Simulation summary

MACE-MPA-0 (machine-learned potential) run on cubic K2SnBr6 in Fm-3m finished: formation energy = -1.3 eV per atom [experiment: K2SnBr6 (P21/c): formation enthalpy -1214 kJ/mol, or -1.398 eV per atom (at 298 K, by solution calorimetry)]
DFT (LDA) run on Mn2PdSSe2 in P3m1 (remark: doubtful: it includes the strain energy of another functional's geometry) finished: formation energy = -0.2 eV per atom
DFT-PBEsol run on CdHgZn2S4 in P3m1 finished: formation energy = -0.6 eV per atom
SevenNet-l3i5 (machine-learned potential) run on Li2Nb2O3S3 in R3 finished: formation energy = -1.6 eV per atom
DFT-PBE run on NbTiGe2 in Cmmm finished: formation energy = -0.3 eV per atom
revPBE+D3 run on CsPbI2Br in P4/mmm finished: formation energy = -1.5 eV per atom
DFT-PBEsol run on Sb2TiFeO6 in Pmm2 (remark: not the ground state) finished: formation energy = -1.7 eV per atom
DFT-PBE run on Ga4P2AsSb in P-42m finished: formation energy = -0.3 eV per atom
DFT-PBE run on FeNi2Hg3 in Fd-3m finished: formation energy = 0.2 eV per atom
DFT-PBEsol run on Sr2MnSnO6 in I4/m finished: formation energy = -2.3 eV per atom
SCAN run on TiPt2Se6 in P-3m1 (remark: doubtful: it includes the strain energy of another functional's geometry) finished: formation energy = -0.7 eV per atom
PBE+D3(BJ) run on Sn3MoS8 in P-6m2 finished: formation energy = -0.4 eV per atom